DFT results

sulvanite-type copper tantalum sulfide | HSE | calculated Eg 2.93 eV; vs experimental value: band gap = 2.83 eV (powder, optical spectroscopy)
Na4 O3 Zn1 [P-1] | HSE | calculated Eg 3.01 eV
Cs1 La1 S2 [R-3m] | HSE | calculated Eg 3.35 eV
VCrP [P4/nmm], no spin | GGA-PBE | calculated Eg 0.00 eV
Tm2O3 (thulia) [C2/m] | GGA-PBEsol (remark: 4f levels left out) | calculated Eg 4.15 eV; vs experimental value: Tm2O3 (Ia-3): band gap = 5.4 eV
As1 Pd2 [Imm2], no spin | r²SCAN | calculated Eg 0.00 eV; vs experimental value: As1 Pd2 (phase not stated): band gap = 0 eV (a metal, no gap)
P1 Rh3 [Pnma] | r²SCAN | calculated Eg 0.00 eV
F10 Yb3 Zr1 [Cmcm] | PBE0 | calculated Eg 3.01 eV
Li1 Lu1 O2 [Pnma] | HSE | calculated Eg 6.14 eV
Li1 Rb1 Se1 [P4/nmm] | HSEsol | calculated Eg 3.32 eV
B2AsP [I-42d] | HSE | calculated Eg 1.86 eV
Cl1 Fe1 H1 O1 [Cmc21] | r2SCAN+U+rVV10 | calculated Eg 3.16 eV
Cl5 Re3 Te2 [I-4] | HSE | calculated Eg 2.21 eV
Mo2 S4 W1 [C2/m] | HSE | calculated Eg 0.00 eV
Ba2 Lu1 O6 W1 [Fm-3m] | r²SCAN | calculated Eg 0.00 eV
In1 Na1 S2 [R-3m] | r2SCANh | calculated Eg 2.91 eV; vs experimental value: band gap = 2.3 eV